- GaTe (R3m), sheet, 1 layer: HSE06@PBE EA 3.54 eV
- Zr$_{4}$CN$_{3}$ (Pm-3m): PW91 (remark: doubtful) DOS within ~0.4 eV of E$_{F}$ 0.299 states/eV per atom
- hcp Fe (P63/mmc), (11-20) surface, 7.3 Å film: MS2 (remark: doubtful) DOS within ~0.2 eV of E$_{F}$ 1.674 states/eV per atom
- skippenite (Bi$_{2}$Se$_{2}$Te) (R-3m), $\mathrm{Va_{Se}}^{×}$ defect, 35-site supercell: DFT-HSE06 theoretical largest energy gap near the Fermi level 0.739 eV, theoretical energy of the lowest unoccupied state relative to the highest occupied state 0.739 eV; vs measured: undoped Bi2Se2Te (alloy, R-3m): band gap 0.25 eV (ARPES at 10-80 K)
- 2H-SiC (P63mc), (11-20) surface, 7.7 Å film, hydrogen-capped: DFT-PBEsol (remark: doubtful: it includes the strain energy of another functional's geometry) γ (relative to bulk and molecular H$_{2}$) -0.004 J m⁻²
- HfZrTiN$_{3}$ (010) (Imm2), t$_{film}$ = 9.0 Å: DFT-PBE DOS within ~0.2 eV of E$_{F}$ 0.480 states/eV per atom
- Na$_{2}$TeO$_{3}$ (100) (Pma2), t$_{film}$ = 10.6 Å: DFT-r2SCAN surface energy γ 0.41 J m⁻²
- Si$_{2}$GeS$_{6}$ (C2): DFT-PBEsol V/N 21.5 Å³/atom